trigonal AsCaCr2P (space group P3m1, no. 156), at 4 GPa | DFT (PBEsol) | calculated band gap Eg 0.00 eV
monoclinic Nb2PdSi4Ta (space group Pm, no. 6) | MS2 | calculated band gap Eg 0.00 eV
cubic perovskite rubidium trifluorozincate, -1% biaxial strain in the (110) plane | DFT (PBEsol) | calculated band gap Eg 3.73 eV
hexagonal Al2GaN3 (space group P6_3mc, no. 186) | HSE06@PBE | calculated band gap Eg 4.57 eV; vs experiment: Al2GaN3 (alloy, P63mc): band gap = 4.87 eV (film, optical transmittance and reflectance)
NaCl-type magnesium selenide | GW (G0W0@PBE) | calculated band gap Eg 2.92 eV; vs experiment: MgSe (zinc blende, F-43m): band gap = 4.05 eV (300 K)
K2GeWF12 (space group Cmmm), on the lattice of K2SnWF12 | PBE0@PBE | calculated band gap Eg 5.12 eV
4H-carborundum (space group P6_3mc, no. 186) | GW (G0W0@PBEsol) | calculated band gap Eg 3.06 eV; vs experiment: band gap = 3.26 eV (4H, 300 K)
rhombohedral C4SSeTe2Tl8 (space group R3m, no. 160), -1% biaxial strain in the (11-20) plane | hybrid DFT (HSE06) | calculated band gap Eg 0.25 eV
orthorhombic Cu3Ni3Sn2 (space group Pmm2, no. 25), +1% biaxial strain in the (001) plane, other dimensions held | TPSS | calculated band gap Eg 0.00 eV
vacancy-ordered double perovskite cesium hexachlorotellurate(IV), -1.5% uniaxial strain along [110], other dimensions held | HSE06@PBE | calculated band gap Eg 3.38 eV; vs experiment: unstrained Cs2TeCl6 (Fm-3m): optical gap = 2.51 eV (powder, optical absorption edge)
body-centered tetragonal zinc monoxide, -0.75% uniaxial strain along [100] | DFT (PBE) | calculated band gap Eg 0.83 eV; vs experiment: unstrained ZnO (P63mc): band gap = 3.4 eV
trigonal SnTe4W (space group P3m1, no. 156), at 1.5 GPa | DFT-LDA | calculated band gap Eg 0.00 eV